{"compound": "Re3WS4Se4", "system": "sheet", "method": "LDA", "mean NN distance [Å]": 2.425, "vertical distance between the top and bottom atoms [Å]": 3.410, "length of lattice vector a [Å]": 6.274, "avg. NN distance at the Re site (6 neighbors) [Å]": 2.454}
{"compound": "ScN", "space_group": "P6_3/mmc", "method": "PBEsol", "V/N [Å³ per atom]": 11.6, "lab value": "ScN (Fm-3m): volume 11.46 Å³/atom (diffraction)"}
{"compound": "V2H", "space_group": "C222", "system": "(100) biaxial strain, ε = -1.6%", "method": "PET-MAD-S 1.6 (machine-learned potential)", "elastic strain energy [meV/atom]": 3.988, "mean in-plane stress (negative in compression) [GPa]": -4.423}
{"compound": "MoZrN2", "space_group": "P-6m2", "method": "PBEsol", "E_form [eV per atom]": -1.07}
{"compound": "ZnGeAs2", "space_group": "P-4m2", "method": "LDA", "Debye temperature from elastic constants [K]": 312.0, "lab value": "ZnGeAs2 (I-42d): Debye temperature 263 K (from elastic constants)"}
{"compound": "WTaS2Se2", "space_group": "P3m1", "system": "+3% (0001) biaxial strain, out-of-plane dimension fixed", "method": "PBE+D3(BJ)", "mean NN distance [Å]": 2.503, "minimum distance from S to its nearest neighbors [Å]": 2.450, "longest S bond length in the first coordination shell [Å]": 2.474}
{"compound": "CrNa2Ge3O9", "space_group": "P1", "method": "PBE+U", "E_form [eV per atom]": -2.08}
{"compound": "Zn5Fe5CdCa", "space_group": "P3m1", "method": "WC", "total magnetic moment per atom [μB/atom]": 0.92}
{"compound": "CuCoNi", "space_group": "I4mm", "method": "PBEsol", "ρ_calc [g/cm3]": 9.367, "mean NN distance [Å]": 2.426, "length of lattice vector a [Å]": 2.464, "avg. NN distance at the Cu site (12 neighbors) [Å]": 2.498}
{"compound": "AlInCu2O4", "space_group": "P-3m1", "method": "PBEsol", "E_form [eV per atom]": -1.52}
{"compound": "V2LiO4", "space_group": "P2_1/m", "system": "-3% [001] uniaxial strain", "method": "SevenNet-l3i5 (machine-learned potential)", "V/N [Å³ per atom]": 11.6, "lab value": "unstrained V2LiO4 (Fd-3m): volume 10.00 Å³/atom (295 K, diffraction)"}
{"compound": "Ir2NiAgAl4", "space_group": "Cmmm", "method": "SevenNet-0 (machine-learned potential)", "minimum optical phonon frequency ω_min at the Γ point (imaginary modes negative) [cm-1]": 30.97}